Simulation summary

| Compound | Space group | Case | lab value | Theory | Remark | Result |
|---|---|---|---|---|---|---|
| ordered Ga0.5Al0.5P0.5As0.5 | R3m, rhombohedral | Fe_Ga defect, 1-in-7 replacement | - | LDA | doubtful: the moment doesn't fit the electron count, so bands are partly filled on this k-mesh | net spin moment of the cell 4.29 μB; largest spin moment on one atom 2.975 μB |
| Fe3Si (triiron silicide) | Fm-3m, cubic | (110) surface plane, 7.8 Å thin film | - | LDA | doubtful: it includes the strain energy of another functional's geometry | surface energy 2.9 J/m2 |
| LaYAl2O6 (lanthanum yttrium aluminum oxide) | R32, rhombohedral | Vac_Al⁰ defect, pure-element reservoirs, 40-atom supercell | - | PBE | - | formation energy 11.6 eV |
| (111)-oriented bcc tungsten surface | - | 4.6 Å thin film | W (Im-3m): mean surface energy 2.9 J/m² (crystal-vapor) | optB86b-vdW | doubtful: it includes the strain energy of another functional's geometry | surface energy 3.9 J/m2 |
| ordered W0.75Mo0.25S0.5Se1.5 | P3m1, trigonal | Cl_S defect (next to 3 Mo), 1-in-6 replacement | - | LDA | doubtful: it includes the strain energy of another functional's geometry | substitution energy 0.9 eV |
| LiPd2Sn | Fm-3m | neutral Sn-on-Li antisite, 32-atom cell, from the pure elements | - | r2SCAN | - | formation energy 1.5 eV |
| BLaN2 | P-1, triclinic | B_i⁰ defect, pure-element reservoirs, 24-atom supercell | - | RPBE+D3 | doubtful: it includes the strain energy of another functional's geometry | formation energy 3.6 eV |
| RhSb2Se8 | P-1, triclinic | - | - | PBEsol | - | volume 23 Å³/atom |
| BCaGeP | P4/nmm, tetragonal | - | - | MACE-MPA-0 (machine-learned potential) | - | volume 19 Å³/atom |
| ZrPt3Si4 (zirconium platinum silicide) | Pm, monoclinic | Vac_Pt⁰ defect (site 1 of 3), pure-element reservoirs, 32-atom supercell | - | r2SCAN+D3(BJ) | - | formation energy 1.4 eV |
| RuPt2NiAl4 | Pmmm | - | - | r2SCAN | - | elastic Debye temperature 371.4 K |
| Sc2Ni2Sn | P4/mbm | - | - | PET-OMat-S (machine-learned potential) | - | formation energy -0.6 eV/atom |
| Al6C3N2 | R-3m, rhombohedral | S_N defect, 1-in-6 replacement | - | SCAN | doubtful: it includes the strain energy of another functional's geometry | substitution energy 1.8 eV |
| ordered ZnSe0.25S0.5Te0.25 | Amm2, orthorhombic | - | - | PBEsol | - | longitudinal speed of sound in a polycrystal 4.588 km/s; transverse speed of sound in a polycrystal 2.429 km/s; elastic Debye temperature 288.1 K |
| ordered Hf0.5Zr0.5GeO4 | I-4m2, tetragonal | - | - | PBEsol | - | calculated band gap 4.2 eV |
| S2Sc2Se | I-4m2, tetragonal | - | - | LDA | - | volume 23 Å³/atom |
| Ge3C2 | Cm | B substituting for C (site 3 of 4), 25% B | - | GFN1-xTB (tight binding) | - | density of states within about 0.4 eV of the Fermi level 0.074 states/eV per atom |
| PdNiGe2 (palladium nickel germanide) | Pmm2, orthorhombic | (110) surface plane, 7.3 Å thin film | - | PBE | - | surface energy 0.7 J/m2 |
| (100)-oriented monoclinic GaInO3 surface | C2/m, monoclinic | 12.7 Å thin film | - | PBEsol | - | surface energy 0.5 J/m2 |
| Ba2Ag2CS | P-6m2 | P substituting for C, 1 in 4 | - | PET-MAD-S 1.6 (machine-learned potential) | - | substitution energy -4.7 eV |
| Ga4ScAlN6 (gallium scandium aluminum nitride) | Cm, monoclinic | - | - | AM05 | doubtful: it includes the strain energy of another functional's geometry | formation energy -0.8 eV/atom |
| (11-20)-oriented ordered TaAs0.5P0.5 surface | P-6m2, hexagonal | 8.3 Å thin film | - | PBEsol | - | surface energy 2.6 J/m2 |
| stishovite (silica) | - | (001) surface plane, 5.4 Å thin film | - | PBEsol | - | mean distance to the nearest neighbour 1.675 Å; distance between the film's outermost nuclei 6.068 Å; shortest distance between two atoms 1.675 Å |
| ordered Hg0.5Zn0.5S0.5Se0.5 | P3m1, trigonal | - | - | r2SCAN+D4 | doubtful: it includes the strain energy of another functional's geometry | formation energy -0.5 eV/atom |
| KTaO3 | Pm-3m | - | band gap 3.6 eV (powder, diffuse reflectance absorption spectroscopy) | rSCAN | - | calculated widest gap near the Fermi level 2.592 eV; calculated gap between filled and empty levels 2.592 eV |
| (0001)-oriented hcp silver surface | - | 7.2 Å thin film | - | SCC-DFTB (tight binding) | - | density of states within about 0.2 eV of the Fermi level 0.376 states/eV per atom |
| ordered AlSb0.4P0.2As0.4 | Cm, monoclinic | - | - | PBEsol | - | hole mass (harmonic mean over directions) 0.342 m_e; energy of mixing from Al5P3As2 and Al5Sb3As2 in the Imm2 structure 19.55 meV/atom |
| ordered Ba0.5Ca0.5ReH9 | P-3m1, trigonal | - | - | LDA | - | hole mass (harmonic mean over directions) 0.595 m_e |
| ordered Ba0.25Sr0.75S | Pm-3m, cubic | - | - | HSE06 | doubtful: it includes the strain energy of another functional's geometry | energy of mixing from SrS and BaS in the Fm-3m structure 28.98 meV/atom |
| 4H-SiC | P63mc | (10-10) surface, 10.7 Å film, hydrogen-capped | - | PBEsol+D3(BJ) | - | electron affinity 2.3 eV |
| ordered Sn0.5Ge0.5S0.25Se0.75 | Pm, monoclinic | Vac_Se⁰ defect (site 4 of 6), supercell of 32 atoms | - | r2SCAN+rVV10 | - | mean outward shift of the defect site's first shell of neighbours -0.382 Å; largest shift of a host atom 0.415 Å |
| ordered AlP0.75Sb0.25 | Amm2, orthorhombic | Vac_P⁰ defect (site 1 of 2), pure-element reservoirs, 32-atom supercell | - | revPBE+D3(BJ) | doubtful: it includes the strain energy of another functional's geometry | formation energy 3.5 eV |